At the SOGGA level, Sr2HfNbSe6 in P4/mmm shows a density of states N(E) averaged over approximately E_F ± 0.2 eV of 0.328 states/eV per atom.
According to RPA@r2SCAN, the Mg-In compound MgIn in No. 12 has a formation energy from the elements of -0.1 eV per atom.
According to TPSS, RePd6Au2 in C2/m has a computed electronic band gap of 0.0 eV.
According to GGA-PBEsol, the Fe-Pt-Rh compound FePt2Rh in No. 119 has an average volume per atom of 14 Å³/atom.
At the PET-MAD-S 1.6 (machine-learned potential) level, tin lead silicide (Sn5Pb3Si2) in No. 44 shows a formation energy from the elements of 0.2 eV per atom.
Experimentally, CdS (wurtzite, zincblende) has a density of 4.82 g/cm³ (300 K). At the GGA-PBEsol level, cadmium sulfide (CdS) in No. 36 shows a crystal density of 4.823 g cm⁻³, a mean nearest-neighbour (NN) spacing of 2.526 angstrom, a lattice constant a of 4.133 angstrom, a b-axis length of 7.158 angstrom, a lattice constant c of 6.725 angstrom and a mean Cd-site bond distance (CN = 4) of 2.528 angstrom.
According to SG4, molybdenum manganese arsenide (MoMnAs) in No. 215 has an average volume per atom of 15 Å³/atom.
According to r2SCAN meta-GGA, brookite TiO2 in Pbca (+1.8% shear strain between [001] and [100]) has a mean nearest-neighbour (NN) spacing of 1.889 angstrom, a shortest center-to-vertex distance in the Ti coordination polyhedron of 1.868 angstrom and a maximum distance from Ti to its first-shell neighbors of 2.066 angstrom.
According to r2SCAN+SOC, the Ta-Ga-Al compound Ta4Ga3Al in No. 25 has a formation energy from the elements of -0.3 eV per atom.
At the PBE+U level, BaCr2As2O8 in No. 1 shows a largest on-site spin moment of 3.740 μB.
According to rVV10, C10H6Cl2N2S2 in No. 2 (external pressure of 2 GPa) (remark: without LO-TO splitting) has a highest phonon wavenumber at q = 0 (without LO–TO splitting) of 3162 cm^-1.
According to DFT-LDA, the Fe-Ni compound Fe2Ni in No. 63 has a magnetic moment per atom of 1.6 μB/atom.
Experimentally, C26H8F4N4S2 (P21/c) has a = 7.963, b = 7.062, c = 19.111 Å (on the paper's own axes). At the HSE06+D3 level, C26H8F4N4S2 in No. 14 (external pressure of 0.5 GPa) shows a lattice constant a of 7.832 angstrom, a b-axis length of 6.979 angstrom, a lattice constant c of 18.69 angstrom, a crystal density of 1.700 g cm⁻³, a mean nearest-neighbour (NN) spacing of 1.238 angstrom and a shortest center-to-vertex distance in the N coordination polyhedron of 1.155 angstrom.
According to PBEsol+DMFT, titanium molybdenum iron arsenide (TiMoFe2As4) in No. 6 has a maximum PM-phase persistent d-shell moment of 1.677 μB and a maximum short-time (τ = 0) d-shell moment of 2.269 μB.
At the vdW-DF-cx level, W4SeTe7 in No. 6 shows an orientationally averaged effective hole mass (harmonic average) of 1.278 m_0.
Measurements on unstrained PbTe (rocksalt, Fm-3m) find a smallest direct gap of 0.32 eV (300 K, direct). At the PBEsol0 level, PbTe in P63/mmc (+1% uniaxial strain along [0001]) shows a computed minimum direct energy gap of 1.080 eV and a median photon energy hν for optical transitions of 3.238 eV.